DFT results

formula; symmetry; case; method; remark; result; experiment
monoclinic Be2Li3NaS2Te2; #8; -; r²SCAN+rVV10; -; V/N 19.2 A^3/atom; -
tetragonal AsO8VY2; #119; -; PBEsol; -; incompressibility 137 GPa; -
rutile O2Sn; #136; -; rigid-ion Morse (force field); -; V/N 12.0 A^3/atom; volume 11.91 Å³/atom (diffraction)
cubic Cu3Sn; #221; -; PBEsol+SOC; -; "DOS within ~0.2 eV of EF 0.301 states/eV per atom; average vF 10.31 10⁵ m/s"; -
orthorhombic Al3As2P; #44; -; PET-OMat-S (machine-learned potential); -; θD^el 420.5 K; -
tetragonal Ga3GeNi4; #123; -; PBEsol+DMFT; -; "largest long-lived d-shell local moment in the paramagnetic state 0.047 μ_B; maximum short-time (τ = 0) d-shell moment 0.963 μ_B; quasiparticle mass enhancement 1.179"; -
AgHg2GaTe4; I-42m; -; HSE06; -; calculated lowest direct bandgap 0.555 eV; -
monoclinic In4LuS8Sc; #12; -1% (010) biaxial strain; HISS; -; calculated VBM–CBM gap 0.00 eV; -
orthorhombic BiIn4P3; #38; -; PET-MAD-S 1.6 (machine-learned potential); without LO-TO splitting; top zone-centre optical mode 305 cm^-1; -
trigonal Cd3HgS2Se2; #156; -; r2SCAN; -; V/N 27.3 A^3/atom; -
GaAlSe3; Cc; -; r²SCAN+D3(BJ); doubtful: it includes the strain energy of another functional's geometry; ΔHf -0.84 eV per atom; -
rhombohedral Ga3O7V; #160; -; r2SCAN; doubtful; average electron effective mass 5.11 mₑ; -
rhombohedral Co3GePtSi3; #146; -; PET-OMat-S (machine-learned potential); -; "C44 64.73 GPa; ν_VRH 0.343; polycrystalline P-wave velocity 5.578 km/s; vt (polycrystal) 2.728 km/s; θD^el 396.2 K"; -
cubic F6NbZr; #225; using the TiNbF6 cell parameters; r2SCAN; -; minimum optical phonon frequency ω_min at the Γ point (imaginary modes negative) -98.75 cm^-1; -
MgSnF6; Fm-3m; at 8 GPa; r2SCAN; -; V/N 14.1 A^3/atom; -
tetragonal La2O8TaV; #119; -; EV93; -; "average electronic part of the relative permittivity 3.867; orientationally averaged refractive index in the long-wavelength limit 1.967; signed birefringence (nε − nω) 0.180"; -